First-principles data

## intermetallic MgCuAl in Fmmm
r²SCAN results
volume per atom: 15.7 Å^3/atom

## monoclinic Tl3IrCl6 in P21/c
r2SCAN+rVV10 results
volume per atom: 27.4 Å^3/atom

## lanthanum neodymium aluminum oxide (LaNdAl<sub>2</sub>O<sub>6</sub>) in Imm2
r²SCAN results
volume per atom: 10.8 Å^3/atom

## C<sub>14</sub>H<sub>17</sub>BrCl<sub>2</sub>N<sub>2</sub>S in P-1
r2SCAN+rVV10 results
volume per atom: 10.8 Å^3/atom

## As<sub>2</sub>O<sub>2</sub>Cl<sub>6</sub> in P2<sub>1</sub>/c
r2SCAN+rVV10 results
volume per atom: 23.0 Å^3/atom

## tantalum palladium phosphide (TaPd<sub>5</sub>P) in P4/mmm
r²SCAN results
volume per atom: 15.3 Å^3/atom

## intermetallic La<sub>2</sub>MnGa<sub>10</sub> in I4/mmm
r²SCAN results
volume per atom: 19.5 Å^3/atom

## CdNpMoO6 in P42nm
r2SCAN+U results
volume per atom: 13.2 Å^3/atom

## tetragonal YBiCu2O2Se2 in P4mm, No. 99
r²SCAN results
volume per atom: 16.8 Å^3/atom

## ZrTaCo<sub>2</sub>Ir<sub>2</sub>Zn<sub>2</sub> in P-4m2
r²SCAN results
volume per atom: 14.5 Å^3/atom

## gold ruthenium bromide (Au<sub>2</sub>RuBr<sub>6</sub>) in C2/c
r2SCAN+rVV10 results
volume per atom: 28.0 Å^3/atom

## sodium protactinium titanium sulfide (Na<sub>2</sub>PaTiS<sub>4</sub>) in P2/m
r²SCAN results
volume per atom: 21.0 Å^3/atom

## yttrium hafnium arsenide (Y<sub>4</sub>HfAs<sub>5</sub>) in I4/m
r²SCAN results
volume per atom: 23.4 Å^3/atom

## intermetallic SrZn<sub>3</sub>Al<sub>2</sub> in Cmcm
r²SCAN results
volume per atom: 19.5 Å^3/atom

## yttrium iron antimonide (Y<sub>6</sub>Fe<sub>2</sub>Sb) in Immm
r²SCAN results
volume per atom: 26.5 Å^3/atom

## sodium lithium protactinium sulfide (NaLiPaS<sub>3</sub>) in P2<sub>1</sub>/m
r²SCAN results
volume per atom: 22.6 Å^3/atom

## intermetallic ErPt<sub>2</sub>Sn in P6<sub>3</sub>/mmc
r²SCAN results
volume per atom: 19.8 Å^3/atom
observed: volume 19.58 Å³/atom (diffraction)

## scandium cobalt germanide (Sc<sub>2</sub>CoGe<sub>2</sub>) in C2/m
r²SCAN results
volume per atom: 17.0 Å^3/atom

## ZrTaNb in I4mm
r²SCAN results
volume per atom: 19.7 Å^3/atom

## scandium chromium silicide (ScCrSi) in Pnma
r²SCAN results
volume per atom: 17.0 Å^3/atom

## C<sub>4</sub>H<sub>12</sub>CuN<sub>2</sub>O<sub>4</sub> in P2<sub>1</sub>/c
r2SCAN+rVV10 results
volume per atom: 8.0 Å^3/atom
observed: volume 8.71 Å³/atom (295 K, diffraction)

## rubidium scandium oxide (Rb<sub>2</sub>Sc<sub>4</sub>O<sub>7</sub>) in P-31m
r²SCAN results
volume per atom: 14.6 Å^3/atom

## Sr2YCo2GaO7 in Ima2
r2SCAN+U results
volume per atom: 13.3 Å^3/atom

## CuAs2O6 in C2/c
r²SCAN results
volume per atom: 12.8 Å^3/atom

## intermetallic Mn<sub>2</sub>Co in C2/m
r²SCAN results
volume per atom: 12.6 Å^3/atom

## intermetallic Ti<sub>5</sub>FeNi<sub>4</sub> in P4/mmm
r²SCAN results
volume per atom: 13.4 Å^3/atom

## intermetallic ScRh<sub>2</sub>Cu in P4/mmm
r²SCAN results
volume per atom: 14.4 Å^3/atom

## barium chromium sulfide (Ba<sub>2</sub>Cr<sub>5</sub>S<sub>10</sub>) in P-1
r²SCAN results
volume per atom: 20.2 Å^3/atom

## C<sub>30</sub>H<sub>22</sub>Fe<sub>2</sub>N<sub>4</sub>O<sub>4</sub> in P-1
r2SCAN+rVV10 results
volume per atom: 9.6 Å^3/atom

## intermetallic NbNi<sub>6</sub>Zn<sub>5</sub> in P2/m
r²SCAN results
volume per atom: 12.1 Å^3/atom

## sodium barium palladium fluoride (NaBaPdF<sub>6</sub>) in C2
r²SCAN results
volume per atom: 16.9 Å^3/atom

## SrRh2IrGa4 in R-3m
r²SCAN results
volume per atom: 17.9 Å^3/atom